Computed values

Calculations on antifluorite Li2Se (Fm-3m) with PBE yield a highest Γ-point phonon frequency of the simulation cell of 451.1 cm⁻¹.

Calculations on a neutral S-on-Te antisite in a sheet of WSTe (36-atom cell) with vdW-DF-cx (remark: doubtful) yield an IP of 4.4 eV.

Calculations on ZrTi2C (P63/mmc) with r2SCAN yield a density of states N(E) averaged over approximately EF ± 0.4 eV of 0.731 states/eV per atom.

With r²SCAN+rVV10, we obtain for the (110) surface of Pb4SSe3 (P4/mmm) (6.0 Å film) an EA of 2.8 eV.

With PBEsol, we obtain for the (010) surface of SnGeO4 (P21/c) (9.4 Å film) an EA of 6.6 eV.

Calculations on SnGe2CSi8 (Cm, No. 8) with r2SCAN yield a calculated electronic band gap of 0.0 eV.

Calculations on the (11-20) surface of CoAg (P-6m2, No. 187) (4.0 Å film) with PBE yield a magnetic moment per atom of 0.9 Bohr magnetons per atom.

With PBE+D3(BJ), we obtain for LaLuS3 (P21/m) a calculated direct band gap of 1.833 eV.

In the lab, CaF2 (Fm-3m) shows a band gap of 12.6 eV. Calculations on CaF2 (Fm-3m) with HSE06@PBE yield a calculated electronic band gap of 9.5 eV.

Calculations on a sheet of BN with PBE yield an IP of 5.7 eV.

With PBEsol, we obtain for Au on the Mg site (Au_{Mg}) (site 1 of 2) in Li3Mg3Ag2 (Amm2, No. 38) (16.7% Au) a density of states N(E) averaged over approximately EF ± 0.4 eV of 0.364 states/eV per atom.

With PBE+D3(BJ), we obtain for AgInI4 (P2/m) (remark: without LO-TO splitting) a top zone-centre optical mode of 151 cm⁻¹.

With PBE+D3(BJ), we obtain for a neutral Ti vacancy (V_{Ti}) (next to 6 S) in Ti2S3Se (P3m1, No. 156) (24-atom cell) a mean radial shift ⟨Δr⟩ of the defect's first neighbours (negative if inward) of -0.378 angstrom and a largest displacement magnitude among host-lattice atoms of 0.453 angstrom.

Experimentally, Fe3Sn (P63/mmc) has an ordered moment of 2.2 μB (for Fe, saturation magnetisation). With PBE, we obtain for Fe3Sn (P63/mmc, No. 194) a density of states N(E) averaged over approximately EF ± 0.2 eV of 0.647 states/eV per atom, a spin polarisation in the vicinity of the Fermi level of -5.26 % and a max. atomic spin moment ms of 2.231 Bohr magnetons.

Calculations on a neutral Pd vacancy (V_{Pd}) in L12 Pd3Sn (Pm-3m, No. 221) (32-atom cell, Pd-rich) with PBE yield a formation enthalpy of 1.2 eV.

Calculations on a free-standing 2D crystal of W2MoS5Se (Cm, No. 8) (1 layer) with PBE+D3(BJ) (remark: doubtful) yield an IP of 5.8 eV.